Computed values

Crystal, Space group, Case, Functional, Calculated energy gap [eV], expt.
Ca6Pt2Au, P-31m, -, DFT-PBEsol, 0.00, -
VPt, P4/nmm, -, DFT-HSE06, 0.00, -
Fe3 Mg1 O4, "Pm-3m, No. 221", spins 120° order, DFT-PBEsol, 0.00, -
Ge1 Mo2 Nb4 Si3, "Immm, No. 71", -, DFT-HSE06, 0.00, -
MgGa2SnO6, R3, -, r²SCAN0, 5.45, -
CuBC4N4, P-43m, "+2% biaxial strain in the (110) plane, other dimensions held", DFT-PBEsol, 3.19, -
Ba3 Mg4 Sb6 Zn2, "P31m, No. 157", -2.4% uniaxial strain along [11-20], DFT-HSE06, 0.96, -
BaCuSO, Pmmm, -1.5% uniaxial strain along [001], r²SCAN+D3(BJ)-ATM, 0.00, -
Cu2ZnSnS4, I-4, -2.4% uniaxial strain along [110], DFT-HSE06, 1.49, -
C14H4S12, "P-1, No. 2", at 6 GPa, HSE06+D3, 1.47, -
H1 S1 Sc1 Se1, "Cmc21, No. 36", +2% biaxial strain in the (010) plane, HSE06+D3(BJ), 2.06, -
Co4 Pt1 Rh3, "R3m, No. 160", at 10 GPa, BEEF-vdW, 0.00, -
Co3 Si5 W1, "I-4m2, No. 119", +0.8% biaxial strain in the (001) plane, HISS+SOC, 0.00, -
C6 Cl4 S4, "P21/c, No. 14", +1.2% uniaxial strain along [001], HSE06+D3(BJ), 2.03, -
Mg1 Ru3 Ta8, "P4/mmm, No. 123", -, r²SCAN+SOC, 0.00, -
Ba1 Sb3, "P21/c, No. 14", -, evGW@r²SCAN, 1.00, -
B4 Nb3, "Immm, No. 71", +3% shear strain between [010] and [100], DFT-r2SCAN, 0.00, "unstrained B4 Nb3 (Immm): band gap 0 eV (metallic, no gap)"
Pt5 Ta1, "P-62m, No. 189", -, SCAN, 0.00, -
C28H18N2O2, "P21/c, No. 14", -, r²SCAN+D4, 0.63, "C28H18N2O2 (P21/c): optical gap 1.7 eV (film, UV-vis absorption edge)"
C1 Hf6 N2, "P-31m, No. 162", "-1.5% biaxial strain in the (10-10) plane, other dimensions held", DFT-PBEsol, 0.00, -
Sr4In4AsP3, Pm, on the lattice of Ba4In4AsP3, DFT-PBEsol, 0.00, -
FeCu3C6N6, P-31m, -1% biaxial strain in the (11-20) plane, DFT-PBEsol, 0.00, -
C2HCl5, "Pnma, No. 62", at 0.5 GPa, rVV10, 4.12, -
LaCu2BiO2S2, Cmm2, -, DFT-HSE06, 2.26, -